Computed values

Formula	Space group	Case	observed	Theory	Remark	Result
BaSr4O5	C2/m	-	-	PBEsol+D3	doubtful: it includes the strain energy of another functional's geometry	formation enthalpy -3.01 eV per atom
BaCo$_2$Cl$_6$	P-31m, trigonal	-	-	rSCAN	-	largest atomic spin magnetic moment 2.579 μB
ordered Lu$_2$Si$_{1.5}$Ge$_{0.5}$O$_7$	R-3m, rhombohedral	-	-	r²SCAN	-	formation enthalpy -3.27 eV per atom
V$_2$IrCo	R-3m, rhombohedral	-	-	GGA-PBEsol	not the ground state	crystallographic density D$_x$ 11.51 g/cc; average nearest-neighbor distance 2.543 Å; a-axis length 4.152 Å; unit-cell parameter c 10.23 Å; average nearest-neighbor distance at the 8-coordinate V site 2.548 Å
TiGeSi$_2$O$_8$	P3, trigonal	-	-	optB88-vdW	-	orientationally averaged effective hole mass (harmonic average) 2.067 mₑ
Ba$_2$SrI$_6$	P-62m, hexagonal	+0.8% uniaxial strain along [11-20]	-	DD-RSH-CAM	-	calculated smallest valence-to-conduction band gap at the same k-point 4.455 eV
As$_2$S$_3$	P-1, triclinic	+1.5% uniaxial strain along [010]	unstrained As2S3 (phase not stated): smallest direct gap 2.9 eV (single crystal, 10 K, strong direct-transition edge, optical absorption)	PBEsol+D3(BJ)	-	calculated smallest valence-to-conduction band gap at the same k-point 2.119 eV
P13C2	R-3m	-	-	PET-MAD-S 1.6 (machine-learned potential)	-	atomic volume 18.0 Å³/atom
wolframite-type MgMoO$_4$	P2/c, monoclinic	-	MgMoO4 (C2/m): formation enthalpy -329.9 kcal/mol (298 K)	LDA	-	formation enthalpy -2.66 eV per atom
Al2TaNbO8	Cm	-2% biaxial strain in the (100) plane	-	revTPSS	-	orientationally averaged effective hole mass (harmonic average) 2.992 mₑ
anatase TiO$_2$	I4$_1$/amd, tetragonal	-	-	vdW-DF-C09	-	relative energy vs. the Pbcn polymorph 27.33 meV per atom
Ba$_2$NiAg$_3$Si$_2$	P3m1, trigonal	at 6 GPa	-	PET-OMat-S (machine-learned potential)	-	atomic volume 22.1 Å³/atom
Ge$_7$C	Pmm2, orthorhombic	-	-	GFN1-xTB (tight binding)	-	lowest zone-center optical phonon frequency (negative if imaginary) -51.53 cm-1
CaFe2Si2	I4/mmm	-2% uniaxial strain along [001]	-	r²SCAN	-	net magnetic moment μ 0.81 Bohr magnetons per atom
MnAl	P4/mmm	-2.25% uniaxial strain along [001]	-	PBEsol+DMFT	-	largest paramagnetic-state d-shell local moment at long times 2.214 μB; largest equal-time local magnetic moment of any d shell 2.727 μB
InAl$_4$NAs$_4$	R3m, rhombohedral	-	-	PET-OMat-S (machine-learned potential)	-	lowest zone-center optical phonon frequency (negative if imaginary) 23.80 cm-1
Ru$_2$CuAl$_6$	C2/c, monoclinic	-	-	HSE06	-	density of electronic states g(E) within roughly 0.4 eV on either side of the Fermi level 0.390 states/eV per atom
ordered Al$_{0.5}$Ga$_{0.5}$NbO$_4$	Cm, monoclinic	-0.5% uniaxial strain along [001]	-	r²SCAN	-	first-shell O bond distance (max.) 2.200 Å; average strain perpendicular to the loading direction 0.154 %
Cs2TeCl4Br2	I4/mmm	-	-	LAK	-	orientationally averaged effective hole mass (harmonic average) 1.327 mₑ
S	P-1, triclinic	at 1 GPa	S (Fddd) at ambient pressure: volume 25.32 Å³/atom (diffraction)	r2SCAN+D3(BJ)	-	atomic volume 24.3 Å³/atom
ScC$_2$	C2/c, monoclinic	-	-	PET-OMat-S (machine-learned potential)	-	formation enthalpy -0.21 eV per atom
ordered Cd$_{0.125}$Zn$_{0.875}$S$_{0.875}$Se$_{0.125}$	P3m1, trigonal	-	-	HSE06	-	energy at which optical absorption first reaches 10 per micrometre 3.964 eV; R at 589 nm 17.52 %; 589 nm refractive index 2.438; extinction coefficient at 589 nm 0.057; 193 nm refractive index 3.124; extinction coefficient at 193 nm 1.284
PbMn2F6	P-31m	-	-	HSE06	-	largest atomic spin magnetic moment 4.642 μB
Ni$_2$CoAl$_3$	P4/mmm, tetragonal	on the lattice of Pt2CoAl3	-	r²SCAN	-	bulk modulus 93 GPa
Mo$_2$CrSi$_6$	C222, orthorhombic	-	-	HSE06	-	calculated VBM–CBM gap 0.59 eV
rhombohedral Ba$_2$BiTaO$_6$	-	-	-	vdW-DF-cx	-	atomic volume 15.6 Å³/atom
Pb5S2SeTe2	C2/m	-	-	r²SCAN	-	a-axis length 14.63 Å; b-axis length 4.409 Å; unit-cell parameter c 10.80 Å; crystallographic density D$_x$ 7.858 g/cc; average nearest-neighbor distance 3.056 Å; β angle of the conventional unit cell 119.5 deg
CaRh$_3$Si$_2$	P6/mmm, hexagonal	-	-	HSE06	-	atomic volume 16.0 Å³/atom
AlIn$_2$N$_2$P	P3m1, trigonal	-	-	GGA-PBEsol	-	calculated VBM–CBM gap 0.00 eV
Cd$_2$Zn$_5$Te$_7$	R3m, rhombohedral	-	-	r²SCAN	-	a-axis length 4.403 Å; unit-cell parameter c 76.03 Å; crystallographic density D$_x$ 5.639 g/cc; average nearest-neighbor distance 2.669 Å
Fe5Pt4	I4/mmm	spins alternating (001) planes	-	r²SCAN	-	density of electronic states g(E) within roughly 0.4 eV on either side of the Fermi level 0.733 states/eV per atom; largest atomic spin magnetic moment 3.141 μB
SrPtSb$_2$O$_6$	R3, rhombohedral	-	-	HSE06	doubtful: it includes the strain energy of another functional's geometry	formation enthalpy -1.25 eV per atom